Computed values

TaNbN2 [Pmm2] was studied in PBE (remark: without LO-TO splitting), where its maximum zone-center phonon frequency (no LO-TO splitting) equals 569 cm⁻¹.

trigonal MgGeN2 [No. 156] was studied in MACE-MPA-0 (machine-learned potential) (remark: without LO-TO splitting), where its maximum zone-center phonon frequency (no LO-TO splitting) equals 786 cm⁻¹.

Within PBE, monoclinic In2B3N3P2 [No. 8] (under 5 GPa) is found to have a cell parameter a of 9.897 Å, a lattice parameter b of 3.206 Å, a cell length c of 7.885 Å, a crystallographic density D_x of 5.276 g/cm³ and a mean nearest-neighbor separation of 1.754 Å.

orthorhombic ordered W0.5Mo0.5N [No. 25] (-2.4% axial strain in the [001] direction) was studied in PBEsol, where its cell parameter a equals 2.859 Å, its lattice parameter b equals 2.873 Å, its cell length c equals 4.820 Å, its crystallographic density D_x equals 12.91 g/cm³, its mean nearest-neighbor separation equals 2.156 Å and its shortest W nearest-neighbour distance equals 2.136 Å.

ZrHfO4 [P21] was studied in r2SCANh, where its calculated energy band gap equals 5.1 eV.

Within rSCAN, a 2D form of molybdenum selenide (MoSe2) (+2.4% in-plane uniaxial strain perpendicular to the shortest lattice vector, other dimensions fixed) is found to have an ionization potential of 5.7 eV.

cubic sodium tungsten oxide (NaWO3) [No. 221] was studied in optB86b-vdW, where its mean density of states in a window of roughly ±0.2 eV centred on E_F equals 0.204 states/eV per atom.

Within PBEsol, tetragonal ordered Hf0.5Zr0.5S2 [No. 115] is found to have a formation energy per atom of -1.4 eV atom⁻¹.

tetragonal palladium calcium selenide (Pd5CaSe) [No. 123] was studied in r2SCAN+rVV10, where its bulk modulus K equals 127 GPa.

Within r2SCAN, rhombohedral GaB12C2 [No. 166] (remark: doubtful: it includes the strain energy of another functional's geometry) is found to have a formation energy per atom of 0.0 eV atom⁻¹.

In experiments on MgCl2 (R-3m), the band gap is 9.2 eV. beta-MgCl2 [No. 164] was studied in GW (G0W0 from PBE), where its calculated energy band gap equals 8.2 eV.

trigonal Mg6S5Se [No. 156] ((10-10) in-plane biaxial strain of -2%) was studied in LDA, where its harmonic mean of the directional hole effective masses equals 0.644 m_0.

Within PBE, rhombohedral LaAs2FeO6 [No. 160] is found to have a net magnetization of 0.5 μ_B/atom.

hexagonal ordered W0.5Mo0.5Se2 [No. 187] was studied in r2SCAN+rVV10, where its crystallographic density D_x equals 7.951 g/cm³, its mean nearest-neighbor separation equals 2.532 Å, its cell parameter a equals 3.307 Å, its cell length c equals 13.13 Å and its avg. NN distance at the Se site (3 neighbors) equals 2.532 Å.

Within PBE, perovskite Sc3AlN is found to have a density of states at the Fermi level of 0.499 states/eV per atom.

In experiments on unstrained TiSO5 (Pnma), the volume is 12.95 Å³/atom (298 K, diffraction). orthorhombic TiSO5 [No. 62] ((100) in-plane biaxial strain of -1.6%) was studied in PET-OMAD-S (machine-learned potential), where its V/N equals 13 Å³/atom.

trigonal tantalum niobium carbide (TaNbC) [No. 156] (P3m1 site ordering, fraction of unlike pairs = 10%) was studied in PBEsol, where its mean density of states in a window of roughly ±0.4 eV centred on E_F equals 0.391 states/eV per atom.

rhombohedral Tl3AsS3 [No. 160] was studied in PBE, where its harmonic mean of the directional hole effective masses equals 1.001 m_0.

ZnSiO3 [Imm2] (-2% biaxial strain in the (010) plane) was studied in PBEsol, where its average electron effective mass equals 0.36 m_0.

Within PBEsol, tetragonal V2FeAu intermetallic [No. 123] is found to have a net magnetization of 0.2 μ_B/atom.

trigonal indium gallium aluminum nitride (InGaAlN3) [No. 156] (+2.4% axial strain in the [11-20] direction) was studied in PBEsol, where its calculated energy band gap equals 0.7 eV.

tetragonal ordered In0.5Al0.5Sb [No. 115] ((001) in-plane biaxial strain of -1.5%) was studied in HSE06, where its calculated minimum direct energy gap equals 1.430 eV.

monoclinic Ni2NbAsO7 [No. 8] was studied in PBE+U, where its cell parameter a equals 6.361 Å, its lattice parameter b equals 8.864 Å, its cell length c equals 5.145 Å and its β (conventional cell) equals 99.70 deg.

cubic RuW7 intermetallic [No. 229] (+1.6% axial strain in the [111] direction) was studied in GFN1-xTB (tight binding), where its V/N equals 17 Å³/atom.